Calculated properties

Q: What does DFT-PBEsol give for an Ag_{Ti} center (6-fold site) in ordered Zr0.5Ti0.5Cu [Cm] (25% Ag)?
A: The D(E) averaged from about 0.4 eV below to about 0.4 eV above EF is 0.960 states/eV per atom.

Q: What does DFT-PBEsol give for a V_{Al}[0] center in Zr10Al6O [P-31m] (34-atom cell)?
A: The D(E) averaged from about 0.4 eV below to about 0.4 eV above EF is 0.875 states/eV per atom.

Q: What does DFT-PBE give for a neutral Ti vacancy in ZrTiN2 [R-3m] (32-atom cell)?
A: The D(E) averaged from about 0.4 eV below to about 0.4 eV above EF is 0.317 states/eV per atom.

Task: estimate the DFT-PBEsol result for Al2Cu [P-3m1].
Answer: D(E) averaged from about 0.4 eV below to about 0.4 eV above EF 0.254 states/eV per atom

Task: estimate the DFT-r2SCAN result for an Ag_{Re} center in Re2C [P6_3/mmc] (25% Ag).
Answer: D(E) averaged from about 0.4 eV below to about 0.4 eV above EF 0.505 states/eV per atom

Q: What does DFT-PBEsol give for 2H-barium cobaltite [P6_3/mmc]?
A: The D(E) averaged from about 0.4 eV below to about 0.4 eV above EF is 0.446 states/eV per atom, the spin polarization around the Fermi energy is -72.46 % and the highest spin magnetic moment among all atomic sites is 0.776 Bohr magnetons.
When it is measured, the ordered moment is 0.53 μB (hexagonal, chains of face-sharing CoO6 octahedra, for Co, neutron powder diffraction).

Q: What does DFT-PBEsol give for a Cd_{Zn} center in Hf2CuZnSi4 [P-4m2] (1 in 4)?
A: The D(E) averaged from about 0.4 eV below to about 0.4 eV above EF is 0.175 states/eV per atom.

Task: estimate the DFT-PBE result for a freestanding sheet of niobium diselenide (under +2.4% of biaxial strain in its plane) (remark: doubtful).
Answer: D(E) averaged from about 0.4 eV below to about 0.4 eV above EF 0.710 states/eV per atom

Task: estimate the TPSS result for ordered Mg0.5Cd0.5 [Pmma] (remark: doubtful).
Answer: D(E) averaged from about 0.4 eV below to about 0.4 eV above EF 0.286 states/eV per atom

Q: What does DFT-PBE give for In4As3N [P-43m]?
A: The D(E) averaged from about 0.4 eV below to about 0.4 eV above EF is 0.138 states/eV per atom, the highest zone-center phonon frequency of the computed cell is 386.8 cm^-1 and the ΔE_mix vs. F-43m InAs and F-43m InN is 125.8 meV atom⁻¹.

Task: estimate the RPBE result for a Fe_{Ni} center in hexagonal nickel antimonide (25% Fe).
Answer: D(E) averaged from about 0.4 eV below to about 0.4 eV above EF 0.737 states/eV per atom

Task: estimate the DFT-PBEsol result for zinc-blende Sn0.5Ge0.5.
Answer: D(E) averaged from about 0.4 eV below to about 0.4 eV above EF 0.078 states/eV per atom

Q: What does DFT-PBE give for a Cl_{O} center in iridium dioxide [P4_2/mnm] (1 in 16)?
A: The D(E) averaged from about 0.4 eV below to about 0.4 eV above EF is 0.477 states/eV per atom.

Q: What does DFT-PBEsol give for Ga4C [R-3m]?
A: The D(E) averaged from about 0.4 eV below to about 0.4 eV above EF is 0.302 states/eV per atom.

Q: What does WC give for HfScB4 [Immm]?
A: The D(E) averaged from about 0.4 eV below to about 0.4 eV above EF is 0.195 states/eV per atom.

Task: estimate the DFT-PBE result for an Au_{Ru} center (next to 2 Pt, 4 Rh and 6 Ru) in Ru2RhPt [Pmm2] (25% Au).
Answer: D(E) averaged from about 0.4 eV below to about 0.4 eV above EF 1.402 states/eV per atom